r²SCAN+rVV10 run on GeSb2Te (P6_3mc) finished: rigidity modulus = 20 GPa, Young's modulus = 49 GPa
r2SCAN meta-GGA run on CrTc2C2(20-21) surface (P6_3/mmc), treated as non-magnetic finished: E_vac − EF = 4.8 eV
AMSET without the carriers' screening of phonons (r²SCAN's bands fitted to HSE06's, with spin-orbit coupling) run on Cd4AsP3 (P2_1), temperature: 600, bands: hse06, carriers: holes, doping: 19 finished: hole mobility at 600 K (AMSET) = 42 cm2/V·s, μh (AMSET, 600 K, second-best axis) = 39 cm2/V·s, Fröhlich scattering fraction for holes in the impurity-free crystal at 600 K = 99 %, polar optical phonon scattering rate of holes in the pure crystal at 600 K = 84.7 per ps, AMSET-calculated mobility at 600 K for a hole concentration of 10¹⁹ cm⁻³ = 38 cm2/V·s, electrical conductivity σ computed with AMSET for 10¹⁹ cm⁻³ hole doping at 600 K = 61 S/cm
r2SCAN meta-GGA run on CsSnBi (P-4m2) finished: κL along a at 300 K (BTE, r2SCAN) = 0.22 W/(m K), b-axis lattice thermal conductivity at 300 K from the Boltzmann transport equation with r2SCAN = 0.22 W/(m K), lattice thermal conductivity κL in the c direction at 300 K from the phonon BTE with the r2SCAN functional = 0.20 W/(m K), thermal-conductivity-weighted median phonon mean free path at 300 K from r2SCAN BTE calculations = 14.4 nm, mean κ_lat at 300 K with no phonon–isotope scattering (r2SCAN phonon BTE) = 0.21 W/(m K), 4-phonon to total scattering rate ratio for heat-carrying modes (phonon BTE, r2SCAN, 300 K) = 11.6 %
r2SCAN meta-GGA run on ZrPtBe (Pnma) finished: bandwidth of hyperbolic dispersion = 0.00 eV, chroma C* = 4, lightness L* = 75, color coordinate a* = 0.00, CIE b* = 4, lowest principal plasma energy = 2.95 eV
r²SCAN+rVV10 run on NiAs-type MgTe finished: mass density = 4.85 g/cm^3, energy relative to competing phases = 23 meV per atom, atomization energy per atom = 3.17 eV per atom [observed: MgTe (phase not stated): cohesive energy = 132 kcal/mol (four-coordinate structure); MgTe (wurtzite, P63mc): density = 3.85 g/cm³]
r²SCANh run on Bi2Ti2O7 (P4_12_12) finished: volume = 13 Å3/atom
G0W0 with spin-orbit coupling run on Na2BiSbSe4 (Cm) finished: computed band-gap energy = 1.1 eV
r2SCAN meta-GGA run on Li2NiIr2Zn (Amm2) finished: bulk modulus K = 154 GPa
r2SCAN meta-GGA run on BaPt2Au (P63/mmc) finished: E_form = -0.6 eV per atom
r2SCAN meta-GGA run on NiSi2 (Fm-3m) finished: root mean square Fermi velocity = 7.34 10⁵ m/s, ħω_p,a = 5.46 eV, b-axis plasma energy ħω_p = 5.46 eV, plasma frequency ωp along c = 5.46 eV
r2SCAN meta-GGA run on SrVO3 (C222_1) finished: volume = 12 Å3/atom [observed: SrVO3 (Pm-3m): volume = 11.33 Å³/atom (diffraction)]
r2SCAN meta-GGA run on Zr3TeSe2 (P-62m) finished: volume = 21 Å3/atom
r2SCAN meta-GGA run on Fe4Co3Ni (Im-3m) finished: E_form = -0.2 eV per atom
r2SCAN meta-GGA run on Mn2Pd5Sn(201) surface (Pbam) finished: E_vac − EF = 4.6 eV
Boltzmann equation in r²SCAN run on Be3As2 (P4_2/nmc), temperature: 300 finished: average κL at 300 K (BTE, r2SCAN) = 11.81 W/(m K), worst-direction phonon thermal conductivity kph at 300 K (Boltzmann transport, r2SCAN) = 8.26 W/(m K), anisotropy factor κ_lat(max)/κ_lat(min) at T = 300 K from the BTE with the r2SCAN meta-GGA = 1.65, average relative linewidth ⟨Γ/ω⟩ at 300 K from the r2SCAN phonon Boltzmann equation = 1.56 %, coherence fraction κC/(κP + κC) at 300 K from r2SCAN BTE calculations = 5.73 %
r²SCAN+U run on LiNi4O5 (C2/m) finished: magnetic moment = 0.0 μ_B/atom
derived from AMSET without the carriers' screening of phonons (r²SCAN's bands fitted to HSE06's, with spin-orbit coupling), and from the phonons' Boltzmann equation (r²SCAN) run on Tl2CuCdScTe4 (Cm) finished: maximum p-type thermoelectric figure of merit at 600 K (κL scaled from 300 K) = 1.09
r2SCAN meta-GGA run on HfGeBr6(2-1-19) surface (R3) finished: surface energy γ = 0.1 J m-2
HSE06 hybrid DFT run on MgBe5Pd2Te8 (P-4m2) finished: computed Eg^dir = 1.66 eV
r²SCAN+rVV10 run on TlBi2 (P6/mmm) finished: mass density = 11.02 g/cm^3, energy relative to competing phases = 16 meV per atom, D(EF) = 0.47 per eV per atom
Boltzmann equation in PET-OMat, on a structure that the potential relaxed and DFT didn't run on Zn2AlHf2N5 (R3m), temperature: 300, grain: 20 finished: average lattice thermal conductivity at 300 K from the Boltzmann transport equation with a machine-learned potential = 11.07 W/(m K), largest principal value of the lattice thermal conductivity tensor at 300 K (machine learning interatomic potential, phonon BTE) = 14.09 W/(m K), lattice thermal conductivity along the least conductive direction at 300 K (BTE, machine-learned potential) = 5.02 W/(m K), lattice thermal conductivity anisotropy ratio κ_max/κ_min at 300 K (BTE, machine-learned potential) = 2.81, isotopically pure mean κL at 300 K (MLIP, BTE) = 11.20 W/(m K), phonon ⟨Γ/ω⟩ at 300 K (MLIP, BTE) = 2.73 %
r²SCAN+rVV10 run on Os3Te2Se4 (Pbca) finished: rigidity modulus = 106 GPa, Young's modulus = 261 GPa
r2SCAN meta-GGA run on AlSiCN (P3m1) finished: E_form = -0.9 eV per atom